{"compound": "lithium aluminum diselenide (LiAlSe2)", "space_group": "I-42d", "method": "DFT-HSE06", "theoretical VBM–CBM gap [eV]": 3.93, "experimental value": "LiAlSe2 (Pna21): band gap = 3.6 eV (powder, optical band gap)"}
{"compound": "HfGe2F8", "space_group": "C2/m", "system": "scheme: MBD-FI, parts: layers", "method": "HSE06+MBD-FI (on r2SCAN+rVV10's structures)", "interlayer binding energy (HSE06+MBD-FI) [meV/Å^2]": 10.3}
{"compound": "antifluorite Rb2Se", "space_group": "Fm-3m", "method": "r2SCAN+rVV10", "shear modulus [GPa]": 7, "elastic modulus (E) [GPa]": 17}
{"compound": "Ni4Co3Hf2", "space_group": "C2/m", "method": "DFT-r2SCAN", "bulk modulus B [GPa]": 198}
{"compound": "ordered In1.5Ga0.5O3", "space_group": "Ia-3", "method": "DFT-r2SCAN", "stabilisation energy of the self-trapped hole relative to the delocalised hole [eV]": 0.329, "self-trapped hole (STH) level above Ev [eV]": 0.95}
{"compound": "Ni2CuO4", "space_group": "Fd-3m", "system": "(310) surface", "method": "DFT-r2SCAN", "E_surf [J/m2]": 1.34}
{"compound": "BeZnO2", "space_group": "I-42d", "method": "r2SCAN+rVV10", "ρ_calc [g cm⁻³]": 4.94, "energy relative to competing phases [meV per atom]": 38, "E_coh per atom [eV atom⁻¹]": 5.10}
{"compound": "K2MgZnF6", "space_group": "Fm-3m", "method": "DFT-r2SCAN", "electronic part of the relative permittivity at the r²SCAN level": 2.13}